GGA-PBEsol run on disodium peroxide (Immm), (010) slab, 9.7-Å-thick slab finished: ionization potential = 3.69 eV
HSE06 run on TaRuPtPd intermetallic (Pmmm), neutral platinum antisite on the tantalum site, periodic cell with 32 atoms finished: density of states within about 0.4 eV of the Fermi level = 0.584 states/eV per atom
r²SCAN run on YFe2BSi (I4mm), neutral silicon antisite on the boron site, periodic cell with 25 atoms finished: mean outward shift of the defect site's first shell of neighbours = 0.170 Å, largest shift of a host atom = 0.171 Å
HSE06 run on TiPd3 intermetallic (I4/mmm) finished: density of states within about 0.4 eV of the Fermi level = 0.349 states/eV per atom
SOGGA run on Ta2TeSe2 (Pm) finished: density of states within about 0.4 eV of the Fermi level = 0.403 states/eV per atom
r²SCAN run on RuPt4Cu2Al intermetallic (P4/mmm) finished: lattice constant a = 3.876 Å, lattice constant c = 7.428 Å
r²SCAN run on copper aluminum gallium telluride Cu3Al2GaTe6 (P31m) finished: density of states within about 0.4 eV of the Fermi level = 0.194 states/eV per atom, shear modulus (Hill average) = 21.68 GPa, Young's modulus (Hill average) = 57.03 GPa, energy of mixing from CuGaTe2 and CuAlTe2 in the P3m1 structure = -0.714 meV/atom, Poisson's ratio (Hill average) = 0.315, longitudinal speed of sound in a polycrystal = 3.854 km/s
PET-OMat-S (machine-learned potential) run on TiNiCu2 intermetallic (P4/nmm), (100) slab, 9.2-Å-thick slab finished: surface energy = 2.14 J/m²
r2SCAN+SOC run on RhPt5 intermetallic (P4/mmm), (110) slab, 5.8-Å-thick slab finished: work function = 5.55 eV
r²SCAN run on magnesium rhodium silicide Mg2Rh3Si (Cmmm) finished: lattice constant a = 4.239 Å, lattice constant b = 12.73 Å, lattice constant c = 6.126 Å
GGA-PBEsol run on silver rhodium tin sulfide AgRhSnS4 (Imma), neutral sulfur antisite on the rhodium site, periodic cell with 28 atoms finished: calculated widest gap near the Fermi level = 0.362 eV, calculated gap between filled and empty levels = 0.000 eV
GAM run on elemental bismuth (P6_3/mmc) (remark: doubtful: it relaxed to a cell whose proportions differ from the given one's by over 8%) finished: volume = 50.8 Å³ per atom [experiment: Bi (R-3m): volume 35.38 Å³/atom (diffraction)]
HSE06 run on strontium calcium copper antimonide SrCa3Cu2Sb2 (P-4m2) finished: energy of mixing from Sr2CuSb and Ca2CuSb in the Fm-3m structure = 7.363 meV/atom
HSE06 run on lanthanum aluminum oxide La3AlO6 (Cmc2_1), phosphorus replacing oxygen (site 3 of 4), on 1 of 24 sublattice sites finished: calculated widest gap near the Fermi level = 2.461 eV, calculated gap between filled and empty levels = 1.629 eV, net spin moment of the cell = 1 μB, largest spin moment on one atom = 0.415 μB
GGA-PBEsol run on barium iron aluminum oxide Ba3Fe2AlO9 (P-3m1), calcium replacing barium (site 2 of 2), on 1 of 9 sublattice sites finished: density of states within about 0.4 eV of the Fermi level = 0.273 states/eV per atom, spin polarisation near the Fermi level = 3.48 %, net spin moment of the cell = 20.45 μB, largest spin moment on one atom = 2.738 μB
BEEF-vdW run on Sc8C4S2TeSe (Imm2) finished: calculated band gap = 0.00 eV
r²SCAN run on Pb2As3O6Br (P2_1/m), silicon replacing arsenic (site 1 of 3), on 1 of 12 sublattice sites finished: net spin moment of the cell = 1 μB
GGA-PBEsol run on MnCoPtAl intermetallic (F-43m), (110) slab, 8.4-Å-thick slab finished: calculated band gap = 0.00 eV
HSE06 run on Co2ZnSi, (110) film, about 11 Å thick (on the ordered crystal's own axes) finished: work function = 4.67 eV
r²SCAN run on YbCu2 intermetallic (P6_3/mmc), gold replacing copper (site 2 of 2), with 4.17% gold finished: lattice constant a = 5.193 Å, lattice constant c = 8.447 Å, mean distance from the doped site to its 6 nearest neighbours = 2.675 Å, change in volume per atom = 1.254 %
r2SCAN+SOC run on potassium zinc antimonide KZnSb (P-6m2), (11-20) slab, 4.5-Å-thick slab finished: ionization potential = 3.38 eV
MS-PBEl run on indium gallium aluminum nitride In4GaAl2N7 (Cm) finished: calculated widest gap near the Fermi level = 0.728 eV, calculated gap between filled and empty levels = 0.728 eV
r²SCAN run on cesium rubidium gold phosphide Cs3RbAu2P2 (Pm) finished: mean electron mass = 0.42 electron masses
r2SCAN+SOC run on zirconium iridium antimonide Zr6IrSb2 (P31m), neutral antimony antisite on the zirconium site (14-fold site), periodic cell with 27 atoms finished: density of states within about 0.4 eV of the Fermi level = 0.673 states/eV per atom